Computed values

compound & symmetry & method & result & measured \\
\hline
AlHf7N2 & Fm-3m & DFT-LDA & Poisson's ratio (Voigt–Reuss–Hill average) 0.298; polycrystalline longitudinal elastic wave velocity vl 4.695 km/s; transverse wave speed cT in a polycrystalline solid 2.519 km/s; Debye temperature from elastic wave velocities 327.1 K & - \\
La2CaO4 & Fd-3m & HSE06 hybrid DFT & Poisson's ratio (Voigt–Reuss–Hill average) 0.319; polycrystalline longitudinal elastic wave velocity vl 5.537 km/s; transverse wave speed cT in a polycrystalline solid 2.857 km/s; Debye temperature from elastic wave velocities 359.7 K & - \\
Co2SrSiGe & I4mm & HSE06 hybrid DFT & Poisson's ratio (Voigt–Reuss–Hill average) 0.171; polycrystalline longitudinal elastic wave velocity vl 5.405 km/s; transverse wave speed cT in a polycrystalline solid 3.405 km/s; Debye temperature from elastic wave velocities 435.9 K & - \\
AgNiNb6 & Pm-3 & r2SCAN meta-GGA & Poisson's ratio (Voigt–Reuss–Hill average) 0.320; polycrystalline longitudinal elastic wave velocity vl 5.635 km/s; transverse wave speed cT in a polycrystalline solid 2.898 km/s; Debye temperature from elastic wave velocities 375.4 K & - \\
Y6Mg2N & Fm-3m & HSE06 hybrid DFT & Poisson's ratio (Voigt–Reuss–Hill average) 0.201; polycrystalline longitudinal elastic wave velocity vl 5.086 km/s; transverse wave speed cT in a polycrystalline solid 3.113 km/s; Debye temperature from elastic wave velocities 341.5 K & - \\
Cr6SnP & Pm-3 & DFT (PBEsol) & Poisson's ratio (Voigt–Reuss–Hill average) 0.268; polycrystalline longitudinal elastic wave velocity vl 6.401 km/s; transverse wave speed cT in a polycrystalline solid 3.606 km/s; Debye temperature from elastic wave velocities 519.6 K & - \\
zinc-blende GaN & F-43m & r2SCAN meta-GGA & Poisson's ratio (Voigt–Reuss–Hill average) 0.261; HV (empirical estimate) 16.86 GPa; polycrystalline longitudinal elastic wave velocity vl 7.532 km/s; transverse wave speed cT in a polycrystalline solid 4.286 km/s; Debye temperature from elastic wave velocities 629.5 K & Knoop hardness = 1830 kgf/mm² (zincblende); GaN (P63mc): Poisson's ratio = 0.255 (isotropic average of measured elastic constants), longitudinal speed of sound = 7.8 km/s (from the single-crystal elastic constants), transverse speed of sound = 4.444 km/s (single crystal, average of measured single-crystal elastic constants); GaN (wurtzite, P63mc): Debye temperature = 600 K \\
VCsN2 & Fd-3m & r2SCAN meta-GGA & Poisson's ratio (Voigt–Reuss–Hill average) 0.312; polycrystalline longitudinal elastic wave velocity vl 6.109 km/s; transverse wave speed cT in a polycrystalline solid 3.194 km/s; Debye temperature from elastic wave velocities 405.5 K & - \\
TaBaO3 & Pm-3m & WC & Poisson's ratio (Voigt–Reuss–Hill average) 0.275; polycrystalline longitudinal elastic wave velocity vl 6.119 km/s; transverse wave speed cT in a polycrystalline solid 3.409 km/s; Debye temperature from elastic wave velocities 474.0 K & - \\
Ni2SiSe4 & Fd-3m & DFT (PBEsol) & Poisson's ratio (Voigt–Reuss–Hill average) 0.394 & - \\
double perovskite InNaCs2Br6 & - & r2SCAN meta-GGA & Poisson's ratio (Voigt–Reuss–Hill average) 0.262; polycrystalline longitudinal elastic wave velocity vl 2.813 km/s; transverse wave speed cT in a polycrystalline solid 1.598 km/s; Debye temperature from elastic wave velocities 161.9 K & - \\
pyrite-type SiO2 & Pa-3 & r2SCAN meta-GGA & Poisson's ratio (Voigt–Reuss–Hill average) 0.219; polycrystalline longitudinal elastic wave velocity vl 12.18 km/s; transverse wave speed cT in a polycrystalline solid 7.311 km/s; Debye temperature from elastic wave velocities 1241 K & SiO2 (P3121): transverse speed of sound = 4.09 km/s (295 K, Voigt-Reuss-Hill average of measured elastic constants); SiO2 (amorphous, fused quartz): longitudinal speed of sound = 5.96 km/s; SiO2 (amorphous, vitreous): Poisson's ratio = 0.17 (298 K); SiO2 (low quartz, P3121): Debye temperature = 574 K (from elastic constants, from averaged shear and compressional velocities) \\